Formula, Symmetry, Case, Theory, Remark, Result, experiment
LuTe, Fm-3m, on the lattice of LuSe, PET-OMAD-S (machine-learned potential), without LO-TO splitting, highest zone-center phonon frequency 192 cm⁻¹, -
Al2NP, R3m, -, LDA, -, formation energy -0.81 eV per atom, -
TiWN2, R-3m, at 1.5 GPa, PBEsol, -, change in volume -0.426 %, -
In4TeSe2S, P3m1, -, MACE-MPA-0+D3(BJ) (machine-learned potential), -, formation energy -0.45 eV per atom, -
Ga3PAs2, P3m1, -, PBEsol, -, volume 21.8 Å³ per atom, -
TiN, -, -, GFN1-xTB (tight binding), -, volume 9.2 Å³ per atom, volume = 9.49 Å³/atom (diffraction)
Ge3Si3N8, Pm, -0.75% biaxial strain in the (001) plane, PBEsol, -, volume 11.3 Å³ per atom, -
YInN2, P3m1, -, PBE, doubtful, mean electronic relative permittivity 8.057; long-wavelength refractive index (mean over directions) 2.838, -
Ga3PO7, R3m, -, HSE06@PBE, -, calculated smallest direct gap 4.839 eV, -
moschelite (HgI), -, at 1 GPa, rev-vdW-DF2, -, volume 34.0 Å³ per atom, HgI (I4/mmm) at ambient pressure: volume = 35.39 Å³/atom (diffraction)
Sn5S3Se7, P3m1, -, HSE06@PBE, -, calculated smallest direct gap 1.639 eV, -
HfTi3O8, Pmm2, -, PBE, -, volume 12.6 Å³ per atom, -